At the SevenNet-l3i5 (machine-learned potential) level, ordered HgBeS<sub>1.5</sub>Se<sub>0.5</sub> (space group P3m1, trigonal) shows a lowest zone-center optical phonon frequency (negative if imaginary) of 23.15 cm^-1.
According to DFT-PBEsol, a 2D sheet of FeS (iron monosulfide) (uniaxially strained in-plane by -0.75%, normal to a shortest lattice vector) has an avg. NN distance r<sub>NN</sub> of 2.153 Å, a distance between the outermost atomic planes of 2.446 Å, a minimum first-shell distance around S of 2.153 Å, a longest S–X distance (X = first-shell neighbor) of 2.159 Å and an in-plane transverse strain of 0.509 %.
According to MACE-MPA-0 (machine-learned potential), Al1 La1 Nb2 O8 (space group Cm, monoclinic) (remark: doubtful: it relaxed to a cell whose proportions differ from the given one's by over 8%) has a bulk modulus K of 127 GPa.
According to r2SCAN+D3(BJ), simple cubic elemental tin has an average Fermi velocity of 13.75 10⁵ m/s.
At the DFT-PBE level, Au1 Cu1 Fe2 Sb2 (space group P-4m2, tetragonal) shows a volume per atom of 17.1 Å³/atom.
According to DFT-PBE, ordered HgS<sub>0.5</sub>Te<sub>0.5</sub> (space group P3m1, trigonal) (-1% [0001] uniaxial strain) has an energy relative to the unstrained structure of 0.539 meV per atom and a uniaxial stress (tension positive) of -0.537 GPa.
According to DFT (LDA), Co3Cu3Sn2 (space group R3m) has a total magnetic moment per atom of 0.38 μB/atom.
Measurements on CdO (Fm-3m) find a volume of 12.95 Å³/atom (diffraction). According to PBE+D4, CdO (cadmium monoxide) (space group P4<sub>2</sub>/mnm, tetragonal) has a volume per atom of 17.5 Å³/atom.
At the DFT (r2SCAN) level, Hf1 Ir1 O8 Ru2 (space group Pmmm, orthorhombic) (+3% isotropic strain within the (100) plane) shows a computed VBM–CBM gap of 0.00 eV.
In the lab, unstrained SiC (cubic, F-43m) shows a smallest direct gap of 6.0 eV (300 K). According to DFT (r2SCAN), 6H-carborundum (space group P6<sub>3</sub>mc, hexagonal) (+1.5% isotropic strain within the (0001) plane) has a computed minimum vertical band gap of 3.550 eV.
When MgO (rock-salt, Fm-3m) is measured, the band gap is 7.8 eV (approximate). According to GW (G₀W₀@PBE), wurtzite magnesium monoxide has a computed minimum vertical band gap of 5.661 eV.
At the DFT-PBEsol level, ordered Ta<sub>0.5</sub>Nb<sub>0.5</sub>SbO<sub>5</sub> (space group Pm, monoclinic) ((001) plane strained biaxially by +2.4%, remaining dimensions unchanged) (remark: doubtful: the gap is so narrow that the bands may be inverted) shows a hole effective mass (harmonic mean over directions) of 2.405 mₑ.
At the DFT-PBE level, ordered CuIn<sub>0.5</sub>Ga<sub>0.5</sub>O<sub>2</sub> (space group Pmma, orthorhombic) shows an effective mass of electrons of 0.44 mₑ.
According to rigid-ion Morse (force field), Mn1 O2 Zn1 (space group Cm, monoclinic) (remark: doubtful: it relaxed to a cell whose proportions differ from the given one's by over 8%) has a modulus of rigidity (Hill average) of 27.30 GPa, an E<sub>VRH</sub> of 75.76 GPa, a Poisson's ratio (Voigt–Reuss–Hill average) of 0.388, a longitudinal acoustic velocity (polycrystalline average) of 5.466 km s⁻¹, an aggregate shear-wave velocity V<sub>S</sub> of 2.342 km s⁻¹ and a Debye temperature Θ<sub>D</sub> from the average sound velocity of 337.7 K.
According to DFT-PBEsol, S1 Se2 Zn3 (space group P3m1, trigonal) (-0.5% [1-100] uniaxial strain) has an effective mass of electrons of 0.12 mₑ.
At the PET-OMAD-S (machine-learned potential) level, Mo2 W1 (space group C2/m, monoclinic) (-2% isotropic strain within the (001) plane) shows an energy relative to the unstrained structure of 16.37 meV per atom and a mean biaxial stress (tension positive) of -8.816 GPa.
At the DFT (LDA) level, ordered Si<sub>2</sub>Ge<sub>0.5</sub>Sn<sub>0.5</sub>C (space group Pm, monoclinic) (Pm chemical order, 71% hetero-pairs) shows a D(E) averaged from about 0.4 eV below to about 0.4 eV above E<sub>F</sub> of 0.213 states/eV per atom.
According to DFT-PBEsol, Cl1 Ge1 Sb1 (space group P3m1, trigonal) (cell parameters taken from SnSbCl) has a D(E) averaged from about 0.2 eV below to about 0.2 eV above E<sub>F</sub> of 0.306 states/eV per atom and an average Fermi velocity of 3.946 10⁵ m/s.
At the MACE-MPA-0 (machine-learned potential) level, Lu1 O8 Sc1 Ta2 (space group P2, monoclinic) (+1.6% isotropic strain within the (001) plane) shows a volume per atom of 12.6 Å³/atom.
At the DFT-PBE level, Ni<sub>4</sub>N (tetranickel nitride) (space group Pm-3m, cubic) (-1% isotropic strain within the (110) plane) shows a total magnetic moment per atom of 0.35 μB/atom.
At the PET-MAD-S 1.6 (machine-learned potential) level, TiMoAl6 (space group Cmmm) shows a bulk modulus K of 112 GPa.
At the PET-OMat-S+D3(BJ) (machine-learned potential) level, Ge1 O6 Si2 (space group C222, orthorhombic) (+1.6% strain along the [100] axis, no transverse cell relaxation) shows an energy relative to the unstrained structure of 2.252 meV per atom and a uniaxial stress (tension positive) of 3.021 GPa.
At the rigid-ion Morse (force field) level, Mg2Zn5O7 (space group R3m) shows a bulk modulus K of 142 GPa.
According to PET-MAD-S 1.6 (machine-learned potential), Ti2SiGe (space group C2/m) has a lowest zone-center optical phonon frequency (negative if imaginary) of 61.48 cm^-1.
At the DFT (r2SCAN) level, SnTe<sub>2</sub> (tin ditelluride) (space group Fd-3m, cubic) (-3% isotropic strain within the (001) plane) (remark: doubtful: it includes the strain energy of another functional's geometry) shows an energy relative to the unstrained structure of 21.96 meV per atom.
According to DFT (LDA), ordered BaHf<sub>0.5</sub>Zr<sub>0.5</sub>O<sub>3</sub> (space group P4/mmm, tetragonal) (-0.8% isotropic strain within the (110) plane) has a computed minimum vertical band gap of 3.340 eV.
At the hybrid DFT (HSE06) level, orthorhombic zinc silicon nitride (space group Pna2<sub>1</sub>, orthorhombic) (-3% strain along the [001] axis, no transverse cell relaxation) shows a computed minimum vertical band gap of 5.389 eV.
According to GFN1-xTB (tight binding), B5 N2 P3 (space group R3m, rhombohedral) has a bulk modulus K of 225 GPa.
According to DFT-PBE, In1 N3 Sc2 (space group I4/mmm, tetragonal) (-1.5% isotropic strain within the (001) plane) has a length of lattice vector a of 3.187 Å, a lattice parameter c of 14.00 Å, a mass density of 5.761 g/cm^3, an avg. NN distance r<sub>NN</sub> of 2.239 Å, a minimum first-shell distance around In of 2.254 Å and a longest In–X distance (X = first-shell neighbor) of 2.409 Å.
At the DFT-PBEsol level, Li3 Pt1 (space group Fm-3m, cubic) shows a D(E) averaged from about 0.2 eV below to about 0.2 eV above E<sub>F</sub> of 0.302 states/eV per atom and an average Fermi velocity of 6.667 10⁵ m/s.
Experiment gives InS (Pnnm) a smallest direct gap of 2.44 eV (single crystal, 300 K, optical measurements). At the PBE0 level, InS (indium(II) sulfide) (space group C2/m, monoclinic) shows a computed minimum vertical band gap of 2.787 eV.
According to SCAN, cubic CsGeBr3 (space group Pm-3m) has an effective mass of electrons of 0.11 mₑ.